DFT results

Compound & Symmetry & Case & Method & Remark & Formation energy per atom [eV per atom] & lab value \\
\hline
Li2TaNbS6 & R3 & - & LAK & doubtful: it includes the strain energy of another functional's geometry & -1.18 & - \\
Mg2Y4Ni2CuAg & Amm2 & - & PBEsol & - & -0.33 & - \\
NiCuAl3 & P3m1 & - & SevenNet-l3i5 (machine-learned potential) & - & -0.43 & - \\
NaMo3Se3 & P6_3/m & - & PBEsol & - & -0.65 & - \\
In3W & Fm-3m & - & PBE & - & 0.93 & - \\
ordered GeAs0.5P0.5 & - & sheet & r2SCAN & doubtful: it includes the strain energy of another functional's geometry & -0.01 & - \\
Mo2ReS3Se3 & Cm & - & rev-vdW-DF2 & - & -0.65 & - \\
lanthanum monoxide (LaO) & Fm-3m & - & PBE+D4 & doubtful: it includes the strain energy of another functional's geometry & -3.01 & - \\
BaCa2S3 & P-3m1 & - & PBE+D4 & doubtful: it includes the strain energy of another functional's geometry & -2.21 & - \\
vacancy-ordered double perovskite rubidium hexachlorostannate & Fm-3m & - & PET-OMat-S (machine-learned potential) & - & -1.68 & formation enthalpy -1529 kJ/mol (powder, 298 K, solution calorimetry) \\
PbCaTiRuO6 & I-4 & - & LDA & doubtful: it includes the strain energy of another functional's geometry & -2.37 & - \\
HfZrGe4Si2O16 & C2/m & - & PBE & doubtful: it includes the strain energy of another functional's geometry & -2.16 & - \\
Nb2W2SSe7 & Pm & - & r2SCAN+D3(BJ) & - & -0.82 & - \\
L12 Ag3Au & - & - & WC & - & -0.05 & - \\
La3NbO7 & Cmcm & - & PBEsol & doubtful: it includes the strain energy of another functional's geometry & -3.37 & - \\
Pb2RuSnO6 & I4/m & - & PBE & - & -1.13 & - \\
W2Re2S4Te3Se & Pm & - & PBE+D3(BJ) & - & -0.34 & - \\
Mg2PCl & P-6m2 & - & LDA & doubtful: it includes the strain energy of another functional's geometry & -0.95 & - \\
In2SeS & P3m1 & - & PBE+D3(BJ) & - & -0.54 & - \\
Ti3Ag & Pm-3m & - & LDA & doubtful: it includes the strain energy of another functional's geometry & 0.05 & - \\
BaMoAs2O8 & C2/m & - & PW91 & - & -1.66 & - \\
ZrTi2Si3O12 & P1 & - & MACE-MPA-0 (machine-learned potential) & - & -3.06 & - \\
ordered Hf0.25Zr0.75N & Pm-3m & - & SevenNet-l3i5 (machine-learned potential) & - & -1.74 & - \\
Zn3HgCd4Te8 & C2 & - & PET-OMat-S (machine-learned potential) & - & -0.42 & - \\